First-principles data

rhombohedral In2Zn3O6 in R3m, biaxial ε∥ = +1.5%, (0001) plane; r2SCAN meta-GGA (remark: without LO-TO splitting); highest phonon wavenumber at q = 0 (without LO–TO splitting): 667 1/cm
monoclinic Ba5Te3SSe in Cm; SevenNet-0 (machine-learned potential) (remark: without LO-TO splitting); highest phonon wavenumber at q = 0 (without LO–TO splitting): 153 1/cm
cubic InNi2 in Fd-3m; PET-OMat-S (machine-learned potential) (remark: without LO-TO splitting); highest phonon wavenumber at q = 0 (without LO–TO splitting): 318 1/cm
tetragonal GaInCu2S4 in I-4, uniaxial [110] strain of +0.75%; DFT (PBEsol) (remark: without LO-TO splitting); highest phonon wavenumber at q = 0 (without LO–TO splitting): 338 1/cm
TiSi2-type Al2Ru; r2SCAN meta-GGA (remark: without LO-TO splitting); highest phonon wavenumber at q = 0 (without LO–TO splitting): 477 1/cm
2H-AlN, uniaxial [0001] strain of -0.5%; DFT (PBEsol) (remark: without LO-TO splitting); highest phonon wavenumber at q = 0 (without LO–TO splitting): 716 1/cm; vs measured: AlN (F-43m): highest zone-centre phonon 646 cm⁻¹ (film, infrared spectroscopic ellipsometry)
CaB2C2 in I4/mcm; PET-OMAD-S (machine-learned potential) (remark: without LO-TO splitting); highest phonon wavenumber at q = 0 (without LO–TO splitting): 1308 1/cm
L12 Pd3Sn in Pm-3m; AM05 (remark: without LO-TO splitting); highest phonon wavenumber at q = 0 (without LO–TO splitting): 208 1/cm
trigonal ScRbGeCl6 in P312, biaxial ε∥ = -0.75%, (10-10) plane; DFT (PBEsol) (remark: without LO-TO splitting); highest phonon wavenumber at q = 0 (without LO–TO splitting): 306 1/cm
orthorhombic Cu2Rb2TeSe in Amm2; MACE-MPA-0 (machine-learned potential) (remark: without LO-TO splitting); highest phonon wavenumber at q = 0 (without LO–TO splitting): 303 1/cm
B4PAsSb2 in R3m, +1% uniaxial strain along [11-20]; HSE06 hybrid DFT (remark: without LO-TO splitting); highest phonon wavenumber at q = 0 (without LO–TO splitting): 776 1/cm
rhombohedral Al4Ag in R-3m; PET-OMat-S (machine-learned potential) (remark: without LO-TO splitting); highest phonon wavenumber at q = 0 (without LO–TO splitting): 326 1/cm